Q: What does MACE-MPA-0 (machine-learned potential) give for EuSe2 (Immm) (remark: without LO-TO splitting)?
A: The highest zone-center phonon is 263 cm⁻¹.

Q: What does MS-PBEl give for VRh3 (Pm-3m) (+1.6% biaxial strain in the (001) plane) (remark: doubtful: the average over energy may be far from the value at the Fermi level itself, and can even change the other way)?
A: The density of states within about 0.2 eV of the Fermi level is 0.527 states/eV per atom.

As measured, unstrained Ac2O3 (P-3m1) has a volume of 18.16 Å³/atom (diffraction).
Q: What does DFT (r2SCAN) give for Ac2O3 (P-3m1) (-2% biaxial strain in the (0001) plane)?
A: The volume is 18 Å³ per atom.

Task: estimate the hybrid DFT (HSE06) result for WAl4 (I4/m) (remark: doubtful: the cell is unstable against strain in DFT).
Answer: elastic constant C11 123.2 GPa, elastic constant C12 196.9 GPa, elastic constant C13 93.33 GPa, elastic constant C33 229.6 GPa and elastic constant C44 44.48 GPa

Task: estimate the DFT (PBEsol) result for BiCa2I (R-3m).
Answer: elastic constant C13 16.46 GPa, elastic constant C33 36.87 GPa, elastic constant C44 14.84 GPa, Poisson's ratio (Hill average) 0.263, longitudinal speed of sound in a polycrystal 3.026 km/s and transverse speed of sound in a polycrystal 1.717 km/s

Q: What does DFT (r2SCAN) give for CCoLa2Pt (P4/mmm) (on the lattice of La2CoAuC)?
A: The magnetic moment is 0.0 μB per atom.

Q: What does r2SCAN+D4 give for Sb3S4 (R-3m)?
A: The calculated band gap is 0.0 eV.

Q: What does DFT (r2SCAN) give for C3HfSiTi3 (R3m) (-0.5% uniaxial strain along [0001])?
A: The lattice constant a is 3.144 Å, the lattice constant c is 34.32 Å, the density is 6.548 g/cm³, the mean distance to the nearest neighbour is 2.215 Å, the shortest distance from Ti to its first shell of neighbours is 2.102 Å and the longest distance from Ti to its first shell of neighbours is 2.244 Å.

Task: estimate the r2SCAN+rVV10 result for Ba2H3N3Sr4 (C2/m) (+1.5% biaxial strain in the (010) plane, other dimensions held) (remark: doubtful).
Answer: hole mass (harmonic mean over directions) 2.026 m_e

Q: What does PET-OMat-S (machine-learned potential) give for AgAlMgSe3 (Cm)?
A: The volume is 26 Å³ per atom.

Q: What does hybrid DFT (HSE06) give for CaZnO2 (Pmmn)?
A: The volume is 12 Å³ per atom.

Task: estimate the DFT (r2SCAN) result for C5Nb2Ta2 (Cm) (+1.2% biaxial strain in the (001) plane).
Answer: longest distance from C to its first shell of neighbours 2.344 Å and strain normal to the (001) plane -0.783 %

Q: What does v2-sregTM give for Sc4CSeS2 (Cmme)?
A: The density of states within about 0.4 eV of the Fermi level is 0.367 states/eV per atom.

Q: What does PET-OMAD-S (machine-learned potential) give for As4BGaIn2 (I-42m)?
A: The elastic constant C44 is 44.27 GPa, the Poisson's ratio (Hill average) is 0.285, the Vickers hardness (empirical estimate) is 5.131 GPa, the longitudinal speed of sound in a polycrystal is 4.492 km/s, the transverse speed of sound in a polycrystal is 2.463 km/s and the elastic Debye temperature is 289.2 K.

Task: estimate the r2SCAN+rVV10 result for ordered GeSe0.25Te0.75 (Pmc2_1).
Answer: hole mass (harmonic mean over directions) 0.125 m_e

Q: What does BEEF-vdW give for Cs2Ca2PAs (P21/m) (remark: doubtful: it includes the strain energy of another functional's geometry)?
A: The energy relative to the P4mm order is -0.741 meV/atom.